[HSE06] AuSbTe (C2/c): enthalpy of formation = -0.1 eV/atom
[r2SCANh] MnLi2SiSe4 (I-42m, No. 121), +2.25% biaxial strain in the (001) plane, other dimensions held: largest atomic spin magnetic moment = 4.514 μB
[r2SCAN] ZrHfSc6O2 (Cm, No. 8): enthalpy of formation = -1.3 eV/atom
[PBEsol] Ga2ZnBaGe (I-4m2, No. 119): density of states within about 0.2 eV of the Fermi energy = 0.289 states/eV per atom
[PBEsol] SnGe2STe2 (P-3m1, No. 164): enthalpy of formation = -0.2 eV/atom
[v2-sregTM] CdHg4Se2Te3 (C2/m): theoretical energy gap = 0.0 eV
[PBEsol] pyrite PtN2, -1% biaxial strain in the (111) plane: atomic volume = 9 Å3/atom
[PBEsol] Cu2SiSe3 (Cc), +4.5% biaxial strain in the (100) plane: median energy of optical excitations = 2.150 eV, E(ε) − E(0) = 33.88 meV per atom, mean in-plane normal stress in the tension-positive convention = 5.613 GPa
[r2SCAN] Al2Ga3As4Sb (Cm, No. 8): mass density = 4.742 g/cm³, avg. NN distance rNN = 2.473 Å, unit cell dimension a = 13.53 Å, b lattice parameter = 4.081 Å, lattice parameter c = 9.985 Å, lattice angle β of the conventional cell = 119.6 deg
[rVV10] C6H4BClF3NO2 (C2/c, No. 15): atomic volume = 12 Å3/atom; vs experiment: volume = 12.17 Å³/atom (120 K, diffraction)
[HSE06] Ru3Re (P6_3/mmc, No. 194) (remark: doubtful): density of states within about 0.2 eV of the Fermi energy = 0.334 states/eV per atom
[rVV10] ZnCdMg2S4 (Cm, No. 8): hole effective mass (harmonic mean over directions) = 0.459 m0
[SevenNet-0 (machine-learned potential)] Nb5Ga3C (P63/mcm): G_Hill = 59.45 GPa, E_VRH = 161.0 GPa, elastic stiffness constant C11 = 275.5 GPa, elastic stiffness constant C12 = 146.9 GPa, elastic stiffness constant C13 = 139.3 GPa, elastic stiffness constant C33 = 252.4 GPa
[HSE06] Rb4O8ICl3 (Imm2, No. 44), -1% uniaxial strain along [010]: theoretical minimum vertical band gap = 3.104 eV
[PBEsol] In3AlO6 (Cmc21): min. optical phonon freq. at Γ (imag. as negative) = 77.50 1/cm
[r2SCAN] CmPd3 (Pm-3m, No. 221), +1.5% uniaxial strain along [110]: atomic volume = 18 Å3/atom
[rMS-RPBEl] RhUP2 (P4/nmm, No. 129) (remark: doubtful: it includes the strain energy of another functional's geometry): enthalpy of formation = -0.7 eV/atom
[SOGGA] Al4Ni3CoMn8 (P-43m, No. 215), +1.6% uniaxial strain along [110] (remark: doubtful): density of states within about 0.4 eV of the Fermi energy = 0.829 states/eV per atom, spin polarization near EF = -2.11 %, largest atomic spin magnetic moment = 2.652 μB
[HISS] rock-salt NbC (Fm-3m, No. 225): density of states within about 0.2 eV of the Fermi energy = 0.276 states/eV per atom, mean carrier speed at the Fermi energy = 10.75 10⁵ m/s, G_Hill = 248.5 GPa, E_VRH = 602.5 GPa, elastic stiffness constant C11 = 759.8 GPa, elastic stiffness constant C12 = 143.6 GPa; vs experiment: shear modulus = 198 GPa (room-temperature experiment of Brown et al. 1966), Young's modulus = 580 GPa, C11 = 620 GPa (rock salt, single crystal), C12 = 200 GPa (rock salt, single crystal)
[HSE06] ZnAu2PdY4 (R-3m, No. 166): atomic volume = 23 Å3/atom
[HSE06] Al5InAs4P2 (P3m1, No. 156), at 2 GPa: theoretical energy gap = 2.3 eV
[PET-MAD-S 1.6 (machine-learned potential)] Cu3K2RbSb2 (R-3m, No. 166), on the lattice of RbK2Cu3As2: elastic stiffness constant C44 = 22.78 GPa, Poisson's ratio (Voigt–Reuss–Hill average) = 0.329, polycrystalline longitudinal elastic wave velocity vl = 3.510 km s⁻¹, shear sound speed (polycrystalline) = 1.772 km s⁻¹, θD from the mean sound velocity = 202.1 K
[LDA] Rh2ScYTe2 (P-4m2, No. 115): hole effective mass (harmonic mean over directions) = 0.199 m0
[PBEsol] Ta2Si (I4/mcm, No. 140), -1.6% uniaxial strain along [100]: density of states within about 0.2 eV of the Fermi energy = 0.550 states/eV per atom, E(ε) − E(0) = 3.116 meV per atom, tension-positive uniaxial stress = -3.922 GPa
[vdW-DF2] In4PAsSb2 (Pmm2) (remark: doubtful: it includes the strain energy of another functional's geometry): relative energy E_rel (reference: P-4m2 ordering) = -3.775 meV per atom
[HSE06] CsRbNa4As2 (Pmm2): theoretical energy gap = 0.6 eV
[MACE-MPA-0 (machine-learned potential)] AlAuSr2 (Amm2, No. 38): enthalpy of formation = -0.5 eV/atom
[HSE03] Pt3TaSe8 (C2/m, No. 12), +1.6% uniaxial strain along [001], other dimensions held: theoretical energy gap = 0.0 eV
[SevenNet-0 (machine-learned potential)] InScNa2Cl6 (R3, No. 146), R3 order with 100% unlike pairs: atomic volume = 28 Å3/atom
[DD-RSH-CAM] SnZrLi8O8 (Amm2, No. 38): theoretical minimum vertical band gap = 6.963 eV
[PET-OMAD-S (machine-learned potential)] In3B2N5 (C2/m, No. 12): atomic volume = 12 Å3/atom
[WC] TiV2NbO8 (P2/m): density of states within about 0.4 eV of the Fermi energy = 0.492 states/eV per atom, spin polarization near EF = 90.98 %, largest atomic spin magnetic moment = 1.056 μB